Simulation summary

Calculations on the VAgBaTe3(010) surface (space group P2_1/m, monoclinic) (8.5 Å film) with HSE06 yield a net magnetization of 0.3 Bohr magnetons per atom. Calculations on MoSeTe (space group P-3m1) with r2SCAN+rVV10 yield an a of 3.418 Å and a cell length c of 27.32 Å. With rMS-RPBEl, we obtain for the (010) surface of VWAsP (space group Pmn21) (5.7 Å film) a DOS within ~0.2 eV of EF of 0.770 states/eV per atom. With r2SCAN+rVV10, we obtain for the AlAuS2(010) surface (space group P2/c, monoclinic) (14.1 Å film) an ionization potential of 5.5 eV. Calculations on a silicon dopant on a germanium site (Si_Ge) (site 1 of 3) in Nb3Ti3Ge4 (space group C2, monoclinic) (1 in 12) with HSE06 yield a ΔE_sub of -0.3 eV. With HSE06, we obtain for the (100) facet of silver tantalate (AgTaO3) (space group P4/mbm, tetragonal) (11.0 Å film) a γ_surf of 0.9 J m⁻². Calculations on a neutral cobalt vacancy defect (Vac_Co) (site 1 of 4) in Co8Nb3Ta (space group P3m1, trigonal) (36-atom cell) with r²SCAN yield a DOS within ~0.4 eV of EF of 1.130 states/eV per atom, a spin polarization P close to the Fermi level of -17.07 %, a total magnetic moment per cell of 44 μ_B and a maximum site-projected spin moment of 1.834 μ_B. Calculations on a neutral bismuth-on-iodine antisite defect (Bi_I) in a sheet of Bi2O2BrI (24-atom cell, from the pure elements) with r²SCAN yield a defect formation enthalpy ΔHf of 3.2 eV. With r²SCAN, we obtain for a neutral nitrogen vacancy defect (Vac_N) (site 4 of 4) in SnMg3SrN4 (space group Cm, monoclinic) (27-atom cell, from the pure elements) a defect formation enthalpy ΔHf of 2.9 eV. Calculations on SnGe2 (space group I4_1/amd, tetragonal) with r2SCAN+D3(BJ)+SOC yield a computed electronic band gap of 0.0 eV. Calculations on Ba4GeTeBr2 (space group P2/m, monoclinic) with GGA-PBEsol yield a formation energy of -1.5 eV/atom. Calculations on Hg substituting for Zn in Cd2ZnS3 (space group P63mc) (1 in 6) with LAK (remark: doubtful: it includes the strain energy of another functional's geometry) yield a ΔE_sub of 1.8 eV. Calculations on the Ti6C3O2(110) surface (space group C2/m, monoclinic) (13.0 Å film) with TM yield a work function Φ of 3.3 eV. Calculations on a (100)-oriented film of Ni4Ir (about 8 Å thick ({310} on the underlying cubic axes), with Pt for the outermost Ni) with GGA-PBEsol yield a net magnetization of 0.5 Bohr magnetons per atom. Calculations on SnAuPd4 (space group C2/m, monoclinic) with PET-MAD-S 1.6 (machine-learned potential) yield a formation energy of -0.3 eV/atom. With r²SCAN, we obtain for a neutral Y interstitial in Y4Sb3S (space group Cmmm) (32-atom cell) a DOS within ~0.4 eV of EF of 0.352 states/eV per atom. Calculations on ZnRhScMg (space group F-43m, cubic) with MACE-MPA-0 (machine-learned potential) yield a wavenumber of the lowest-lying optical phonon at the Brillouin zone centre (negative if imaginary) of 80.92 cm⁻¹. Calculations on Bi2InAlSc8N4 (space group Imm2, orthorhombic) with PET-OMAD-S (machine-learned potential) yield a formation energy of -1.3 eV/atom. Calculations on a neutral Mo vacancy (site 1 of 4) in Zr4Mo4CN7 (space group Pm) (32-atom cell, from the pure elements) with r2SCAN+rVV10 yield a defect formation enthalpy ΔHf of 0.4 eV. Calculations on the (010) surface of AgCu5 (space group Cmmm) (10.9 Å film) with HSE06 yield a work function Φ of 4.4 eV. Calculations on Sr3SiN3 (space group R-3, rhombohedral) with rMGGAC yield a computed electronic band gap of 0.3 eV. Calculations on CeHg (space group Pm-3m) with SOGGA yield a volume per atom of 26 Å³/atom. As measured, CeHg (Pm-3m) has a volume of 27.61 Å³/atom (diffraction). With v2-sregTM, we obtain for titanium disulfide (TiS2) (space group R3m, rhombohedral) a DOS within ~0.2 eV of EF of 0.554 states/eV per atom and a Fermi-surface average of vF of 1.293 10⁵ m/s. With BEEF-vdW, we obtain for MgLaYAg (space group P4mm) a DOS within ~0.4 eV of EF of 1.045 states/eV per atom. Calculations on a neutral Mg-on-Sb antisite in BaMg2Sb2 (space group C2/c) (40-atom cell) with HSEsol yield a total magnetic moment per cell of 1 μ_B and a maximum site-projected spin moment of 0.040 μ_B. With rev-vdW-DF2, we obtain for Br substituting for Se in TaW3S6Se2 (space group Pmm2) (1 in 4) a DOS within ~0.4 eV of EF of 0.173 states/eV per atom. With GGA-PBEsol, we obtain for CuAsO2 (space group C2, monoclinic) a bulk modulus K of 42 GPa. Calculations on a nickel dopant on a zinc site (Ni_Zn) in ZnCaGe (space group P6_3/mmc, hexagonal) (1 in 8) with r²SCAN yield a ΔE_sub of 0.5 eV. With GGA-PBEsol, we obtain for the (100) surface of BaPtPdIn2 (space group P4/nmm) (9.5 Å film) a computed electronic band gap of 0.0 eV. Calculations on Ti3Ru2 (space group P4/mmm) with SevenNet-l3i5 (machine-learned potential) yield a formation energy of -0.6 eV/atom. With r²SCAN, we obtain for a boron dopant on a carbon site (B_C) in Ru6Hf2C (space group Fm-3m, cubic) (1 in 4) a ΔE_sub of -0.3 eV. With r²SCAN, we obtain for AlTa2ZrC4 (space group P1, triclinic) a ρ of 9.726 g/cm³, a mean nearest-neighbor separation of 2.203 Å, an a of 5.484 Å, a cell parameter along the b axis of 6.338 Å, a cell length c of 6.345 Å and an average nearest-neighbor distance around Zr (CN = 6) of 2.272 Å.